Calculated properties

Calculations on Sr6Pb2SO (Fm-3m, no. 225) with MACE-MPA-0+D3(BJ) (machine-learned potential) yield a bulk elastic modulus of 34 GPa.

Calculations on BaSrPd2Si2Ge4 (Amm2, no. 38) with SevenNet-0 (machine-learned potential) yield a bulk elastic modulus of 74 GPa.

Calculations on BeOsGe (I4mm, no. 107) with PET-OMat-S (machine-learned potential) yield a lowest ω_opt(Γ) (< 0 if imaginary) of 173.2 1/cm, an average lattice thermal conductivity at 300 K of 21.56 W/(m K), a phonon thermal conductivity perpendicular to the c-axis at 300 K of 23.08 W/(m K), a κL along the c axis at 300 K of 18.51 W/(m K) and an isotopically pure lattice thermal conductivity κ_pure at 300 K, averaged over x, y and z of 23.92 W/(m K).

With MN12-L, we obtain for ZrIrSb (F-43m) (-3.6% biaxial strain in the (001) plane, other dimensions held) a computed min. direct gap of 2.308 eV. As measured, unstrained ZrIrSb (F-43m) has a smallest direct gap of 1.9 eV (powder, diffuse reflectance).

With PBEsol, we obtain for GaAlN2 (Pmn21, no. 31) a computed electronic band gap of 2.87 eV.

With HSE06+BSE, we obtain for BaTiV2O8 (P-3m1) (on the lattice of BaHfV2O8) a lowest direct exciton binding energy of 0.816 eV and an index of refraction n at a wavelength of 589 nm accounting for electron-hole attraction of 2.251.

With r2SCAN, we obtain for BeO2 (Pa-3, no. 205) an electron effective mass m* of 1.74 m_e.

Calculations on ScAsO3 (R3m, no. 160) with HSE06 yield a computed electronic band gap of 5.68 eV.